First-principles data

cristobalite-type boron arsenate (No. 82), +0.5% (001) biaxial strain by GW (G0W0@PBEsol) → theoretical lowest direct band-gap energy E_dir 8.146 eV
rutile magnesium fluoride, at p = 6 GPa by PBEsol → theoretical lowest direct band-gap energy E_dir 7.271 eV; vs lab value: MgF2 (P42/mnm) at ambient pressure: band gap = 12.2 eV
wurtzite zinc oxide by GW (G0W0@PBE) → theoretical lowest direct band-gap energy E_dir 1.958 eV; vs lab value: band gap = 3.2 eV (bulk)
KCuTe (P4/nmm) by HSE06 → theoretical lowest direct band-gap energy E_dir 1.815 eV
zincblende zinc selenide (No. 216), +2% (110) biaxial strain by GW (G0W0@PBE) → theoretical lowest direct band-gap energy E_dir 2.111 eV; vs lab value: unstrained ZnSe (cubic, F-43m): band gap = 2.6 eV
boron nitride (No. 216), -3% (001) biaxial strain by PBEsol → theoretical lowest direct band-gap energy E_dir 8.776 eV; vs lab value: BN (hexagonal (layered), P63/mmc): smallest direct gap = 6.42 eV (film, 300 K, photocurrent excitation spectroscopy)
ordered Sc0.5Al0.5N (No. 166), in the InAlN2 lattice by PBEsol → theoretical lowest direct band-gap energy E_dir 2.500 eV
InAlP2 (P-4m2), -1.2% uniaxial strain along [100] by HSE06@PBE → theoretical lowest direct band-gap energy E_dir 2.468 eV; vs lab value: In0.5Al0.5P (zincblende random alloy, F-43m): smallest direct gap = 2.6 eV (film, low-temperature optical absorption)
zinc-blende BP (F-43m), +1.5% biaxial strain in the (110) plane, other dimensions held by r²SCAN → theoretical lowest direct band-gap energy E_dir 3.374 eV; vs lab value: BP (F-43m): smallest direct gap = 4.25 eV (film, photo- and electroreflectance)
NaPCO (No. 160) by vdW-DF-C09 → theoretical lowest direct band-gap energy E_dir 2.811 eV
GaAl2N3 (No. 139), -2.25% (100) biaxial strain by PBE0@PBE → theoretical lowest direct band-gap energy E_dir 5.522 eV; vs lab value: GaAl2N3 (alloy, P63mc): band gap = 4.87 eV (film, optical transmittance and reflectance)
YInN2 (No. 156) by PBE → theoretical lowest direct band-gap energy E_dir 0.809 eV
antifluorite sodium sulphide, at p = 3 GPa by mBJ → theoretical lowest direct band-gap energy E_dir 5.279 eV
Sr2PI (R-3m), on the lattice of Ca2PI by HSE06@PBE → theoretical lowest direct band-gap energy E_dir 1.895 eV
NaCl-type rubidium hydride by LDA+SOC → theoretical lowest direct band-gap energy E_dir 2.492 eV; vs lab value: band gap = 4.91 eV (powder, optical transmission)
TiNiGe half-Heusler by WC → theoretical lowest direct band-gap energy E_dir 1.377 eV
rocksalt strontium sulfide (No. 225), -1.2% uniaxial deformation along [111] by B3LYP → theoretical lowest direct band-gap energy E_dir 4.743 eV; vs lab value: unstrained SrS (NaCl structure, Fm-3m): smallest direct gap = 4.83 eV (2 K, at X)
ordered Ge0.5Si0.5C (No. 160) by PBEsol → theoretical lowest direct band-gap energy E_dir 1.948 eV
B1 potassium iodide by HSE06@PBE → theoretical lowest direct band-gap energy E_dir 4.910 eV; vs lab value: band gap = 6.2 eV (B1 (NaCl-type))
InBN2 (No. 115), -0.5% (001) biaxial strain by B3LYP → theoretical lowest direct band-gap energy E_dir 2.452 eV
B3 aluminum arsenide, +2% (111) biaxial strain by B3LYP → theoretical lowest direct band-gap energy E_dir 2.969 eV; vs lab value: unstrained AlAs (F-43m): smallest direct gap = 3.02 eV (at room temperature)
boron arsenide (No. 187) by HSE06 → theoretical lowest direct band-gap energy E_dir 1.092 eV; vs lab value: BAs (F-43m): smallest direct gap = 4.12 eV (298 K, ellipsometry)
wurtzite magnesium selenide (No. 186), at p = 1.5 GPa by GW (G0W0@PBE) → theoretical lowest direct band-gap energy E_dir 4.215 eV; vs lab value: MgSe (zinc blende, F-43m) at ambient pressure: band gap = 4.05 eV (300 K)
half-Heusler ScNiSb by HSE06 → theoretical lowest direct band-gap energy E_dir 1.667 eV